Simulation summary

| Compound | Symmetry | Case | Functional | Remark | Result | expt. |
|---|---|---|---|---|---|---|
| VZrTa3N5 | P3m1 | with the lattice vectors of Ta3NbVN5 | HISS | - | density of states within about 0.2 eV of the Fermi level 0.146 states/eV per atom | - |
| InSrLa2 | P4/mmm | - | PBEsol | doubtful | density of states within about 0.2 eV of the Fermi level 1.542 states/eV per atom | - |
| ZnSc3 | I4/mmm | - | LDA | - | density of states within about 0.2 eV of the Fermi level 1.521 states/eV per atom; mean Fermi velocity 1.846 10⁵ m/s | - |
| AlHfC2 | P4/mmm | - | PBEsol | - | density of states within about 0.2 eV of the Fermi level 0.591 states/eV per atom; mean Fermi velocity 4.466 10⁵ m/s; shear modulus (Hill average) 114.3 GPa; Young's modulus (Hill average) 290.6 GPa; elastic constant C11 389.2 GPa; elastic constant C12 152.5 GPa | - |
| VFeRhPt | Pmmm | +0.5% uniaxial strain along [001] | PBEsol | doubtful | density of states within about 0.2 eV of the Fermi level 0.571 states/eV per atom; mean Fermi velocity 3.571 10⁵ m/s; spin polarisation near the Fermi level -51.47 %; largest spin moment on one atom 2.513 μB; energy relative to the unstrained cell 0.256 meV/atom; uniaxial stress, positive in tension 1.240 GPa | - |
| Cd2La3 | I4/mmm | - | r2SCAN | - | density of states within about 0.2 eV of the Fermi level 1.268 states/eV per atom | - |
| AuAgNi2 | P2/m | - | LDA | - | density of states within about 0.2 eV of the Fermi level 1.174 states/eV per atom; mean Fermi velocity 2.522 10⁵ m/s; spin polarisation near the Fermi level -48.52 %; largest spin moment on one atom 0.306 μB | - |
| Ru2V | Immm | - | WC | - | density of states within about 0.2 eV of the Fermi level 1.401 states/eV per atom; mean Fermi velocity 3.329 10⁵ m/s | - |
| Hf2RhAu | P4/mmm | - | rMGGAC | - | density of states within about 0.2 eV of the Fermi level 0.827 states/eV per atom; mean Fermi velocity 4.585 10⁵ m/s | - |
| AuSr3N | Pm-3m | - | optB88-vdW | - | density of states within about 0.2 eV of the Fermi level 0.542 states/eV per atom; shear modulus (Hill average) 26.31 GPa; Young's modulus (Hill average) 66.18 GPa; elastic constant C11 94.99 GPa; elastic constant C12 20.79 GPa; elastic constant C44 20.85 GPa | - |
| Bi2Sc3 | R-3m | - | OFR2 | - | density of states within about 0.2 eV of the Fermi level 1.058 states/eV per atom | - |
| AlLa2Si2 | Immm | with the lattice vectors of La2InSi2 | HSE06 | - | density of states within about 0.2 eV of the Fermi level 0.540 states/eV per atom | - |
| Hf6NiSb2 | P-62m | - | HSE06 | - | density of states within about 0.2 eV of the Fermi level 0.419 states/eV per atom | - |
| Pb3Se4 | C2/m | with the lattice vectors of Sn3Se4 | PBEsol | - | density of states within about 0.2 eV of the Fermi level 0.436 states/eV per atom | - |
| BaMgPt2In | I-4m2 | - | TM | - | density of states within about 0.2 eV of the Fermi level 0.478 states/eV per atom | - |
| W5Ta | Cmmm | - | LDA | - | density of states within about 0.2 eV of the Fermi level 0.383 states/eV per atom | - |
| SnCd4S5 | I4/mmm | at a pressure of 1 GPa | AM05 | - | density of states within about 0.2 eV of the Fermi level 0.114 states/eV per atom | - |
| FeGe2 | I4/mcm | +0.8% biaxial strain in the (110) plane | OFR2 | - | density of states within about 0.2 eV of the Fermi level 0.423 states/eV per atom; spin polarisation near the Fermi level -0.61 %; largest spin moment on one atom 1.564 μB | unstrained FeGe2 (tetragonal Al2Cu type, I4/mcm): ordered moment = 1.2 μB (for Fe) |
| CrAu2O2 | P-3m1 | +1% equibiaxial strain in (0001) | r²SCAN+SOC | doubtful | density of states within about 0.2 eV of the Fermi level 0.358 states/eV per atom | - |
| InGa3N3Sb | Pm | - | LDA | doubtful | density of states within about 0.2 eV of the Fermi level 0.176 states/eV per atom | - |
| D022 Pt3V | - | +1.5% strain along [110], no Poisson relaxation | PBEsol | - | density of states within about 0.2 eV of the Fermi level 0.949 states/eV per atom; mean Fermi velocity 2.994 10⁵ m/s; spin polarisation near the Fermi level 27.23 %; largest spin moment on one atom 0.519 μB; energy relative to the unstrained cell 4.748 meV/atom; uniaxial stress, positive in tension 6.812 GPa | unstrained Pt3V (phase not stated): ordered moment = 1 μB (for V, 1.7 K, atomically ordered) |
| InCuNi2 | P4/mmm | - | HSE06 | - | density of states within about 0.2 eV of the Fermi level 0.227 states/eV per atom; mean Fermi velocity 6.842 10⁵ m/s | - |
| Nb3W5 | C2 | - | r2SCAN | - | density of states within about 0.2 eV of the Fermi level 0.463 states/eV per atom | - |
| TiTaSi | I4/mmm | - | mBEEF | - | density of states within about 0.2 eV of the Fermi level 0.543 states/eV per atom | - |